According to HSE06, Cd4Zn3S6Se (R3m) (+1% biaxial strain in the (0001) plane, other dimensions held) has a computed electronic band gap of 1.70 eV. At the AM05 level, Rb5AuI4 (I4/mmm) (+0.5% biaxial strain in the (001) plane) shows a computed electronic band gap of 3.14 eV. At the r2SCAN+D3(BJ) level, Sn<sub>2</sub>HfSSe<sub>5</sub> (P3m1) shows a lattice parameter a of 3.777 angstrom, a unit-cell edge length c of 18.58 angstrom, a calculated density of 6.098 g/cm3 and an average distance from each atom to its closest neighbor of 2.666 angstrom. At the PET-OMat-S+D3(BJ) (machine-learned potential) level, In<sub>3</sub>ZnPTe<sub>4</sub> (P1) shows a volume of 31.1 A^3/atom. According to rMS-RPBEl, NiCo<sub>4</sub>Sc<sub>5</sub> (P4/mmm) has a magnetic moment of 0.14 μB per atom. At the GLLB-SC level, SnPdZr (F-43m) (+2% (111) biaxial strain) shows a computed electronic band gap of 0.23 eV. At the r2SCAN+D3(BJ) level, 1T-vanadium(IV) selenide (strained +3% in shear between [1-100] and [11-20]) shows a DOS near E<sub>F</sub> (about ±0.2 eV) of 0.428 states/eV per atom, a Fermi velocity averaged over the Fermi surface of 2.306 10⁵ m/s, a spin polarization P close to the Fermi level of 78.40 %, a largest on-site spin moment of 1.312 μ_B, a strain-induced change in total energy of -0.186 meV/atom and a shear stress τ of 0.407 GPa. According to DD-r2SCANH, Zn<sub>2</sub>Rb<sub>2</sub>OSe<sub>2</sub> (C2/m) (uniaxially strained by +1% along [100]) has a computed electronic band gap of 3.87 eV. At the rVV10 level, zirconium(IV) telluride (ZrTe<sub>2</sub>) (R-3m) shows a DOS near E<sub>F</sub> (about ±0.2 eV) of 0.311 states/eV per atom. Experimentally, unstrained Zn2SiO4 (willemite, R-3) has a band gap of 5.4 eV. According to HSE06, zinc orthosilicate (Zn<sub>2</sub>SiO<sub>4</sub>) (I-42m) (uniaxially strained by +0.5% along [001]) has a computed direct band gap of 5.159 eV. When Co2C (Pnnm) is measured, a = 4.465 Å (powder, on the paper's own axes) and the density is 7.76 g/cm³. At the r2SCAN level, dicobalt carbide (Co<sub>2</sub>C) (Pnnm) shows a lattice parameter a of 4.320 angstrom, a lattice constant b of 4.321 angstrom, a unit-cell edge length c of 2.852 angstrom, a calculated density of 8.102 g/cm3 and an average distance from each atom to its closest neighbor of 1.882 angstrom. At the PBEsol+D3 level, LuNaCs<sub>2</sub>Br<sub>6</sub> (Fm-3m) (using the Cs<sub>2</sub>NaLuCl<sub>6</sub> cell parameters) shows a computed direct band gap of 4.341 eV.